Compound  Space group  System  Functional  Remark  Result  experiment
calcite-type iron carbonate  -  cell parameters taken from MnCO3  r²SCAN+rVV10  -  maximum spin magnetic moment on a single atom 3.680 Bohr magnetons  unstrained FeCO3 (calcite type, R-3c): ordered moment 5 μB (for Fe, neutron diffraction)
manganese nickel titanium oxide MnNiTi2O6  R3, #146  -  HSEsol  -  maximum spin magnetic moment on a single atom 4.504 Bohr magnetons  -
CdCl2-type NiCl2  R-3m  -4.5% biaxial strain in the (0001) plane  PBE+D3(BJ)  -  maximum spin magnetic moment on a single atom 1.424 Bohr magnetons; strain-induced change in total energy 33.33 meV per atom; mean in-plane stress (negative in compression) -6.199 GPa  unstrained NiCl2 (R-3m): ordered moment 2.11 μB (for Ni)
paraelectric hexagonal yttrium manganite  P63/mmc, #194  (10-10)-plane biaxial strain: +2%  GGA-PBE  -  maximum spin magnetic moment on a single atom 3.598 Bohr magnetons  unstrained YMnO3 (P63cm): ordered moment 3.3 μB (for Mn, 10 K, neutron powder diffraction)
sodium manganese oxide Na2MnO3  C2/m, #12  -  HSEsol  not the ground state  maximum spin magnetic moment on a single atom 3.039 Bohr magnetons  -
lutetium chromium boride LuCrB4  Pbam, #55  -  GGA-PBE  -  maximum spin magnetic moment on a single atom 0.950 Bohr magnetons  -
NaNi2P2O8  P21/c, #14  -  r2SCAN meta-GGA  -  maximum spin magnetic moment on a single atom 1.530 Bohr magnetons  -
lithium vanadium fluoride LiV2F7  C2/c, #15  -  r2SCAN meta-GGA  -  maximum spin magnetic moment on a single atom 1.880 Bohr magnetons  -
Pb2CuTeO6  I4/m  -  r2SCAN meta-GGA  -  maximum spin magnetic moment on a single atom 0.684 Bohr magnetons  -
Sr2FeTeO6  I4/m  -  HSE06 hybrid DFT  -  maximum spin magnetic moment on a single atom 3.875 Bohr magnetons  -
BaSr2Ru3O9  Cmmm  -4.5% biaxial strain in the (100) plane  GGA-PBE  doubtful  maximum spin magnetic moment on a single atom 0.749 Bohr magnetons  -
Sr4Fe3Au6In13  P-6m2  -  GGA-PBE  -  maximum spin magnetic moment on a single atom 2.350 Bohr magnetons  -
lithium hexafluoromanganate(IV)  P-3m1, #164  (0001)-plane biaxial strain: +2%  rSCAN  -  maximum spin magnetic moment on a single atom 2.809 Bohr magnetons  -
manganese iron platinum germanide Mn2Fe2Pt11Ge5  R-3m, #166  -  GGA-PBE  -  maximum spin magnetic moment on a single atom 3.720 Bohr magnetons  -
EuGe6C8  Imm2, #44  -  PBE+U  -  maximum spin magnetic moment on a single atom 6.680 Bohr magnetons  -
nickel gallium fluoride NiGaF5  Cmcm, #63  -  PBE+U  -  maximum spin magnetic moment on a single atom 1.860 Bohr magnetons  -
vanadium aluminum oxide VAlO3  R-3, #148  (0001)-plane biaxial strain: -4.5%  HSE06 hybrid DFT  -  maximum spin magnetic moment on a single atom 1.848 Bohr magnetons  -
CoZnCr4O8  F-43m  -  r2SCAN meta-GGA  -  maximum spin magnetic moment on a single atom 2.900 Bohr magnetons  -
sodium gadolinium oxide NaGdO2  I41/amd, #141  (001)-plane biaxial strain: +1%  r²SCAN0  -  maximum spin magnetic moment on a single atom 6.909 Bohr magnetons  -
gadolinium rhodium boride Gd2Rh9B6  P6/mmm, #191  -  PBE+U  -  maximum spin magnetic moment on a single atom 6.900 Bohr magnetons  -
vanadium dioxide(B)  C2/m, #12  -  HSE06 hybrid DFT  -  maximum spin magnetic moment on a single atom 0.818 Bohr magnetons  -
Cr2TeO6  P42/mnm  +0.75% biaxial strain in the (001) plane  LDA+U  not the ground state  maximum spin magnetic moment on a single atom 2.816 Bohr magnetons  unstrained Cr2TeO6 (tetragonal, P42/mnm): ordered moment 2.5 μB (for Cr, neutron diffraction)
potassium sodium manganese fluoride KNaMnF5  C2/m, #12  -  r2SCAN meta-GGA  -  maximum spin magnetic moment on a single atom 3.760 Bohr magnetons  -
gadolinium yttrium nickel antimonide GdY3Ni4Sb4  P-43m, #215  -  SCAN  -  maximum spin magnetic moment on a single atom 6.934 Bohr magnetons  -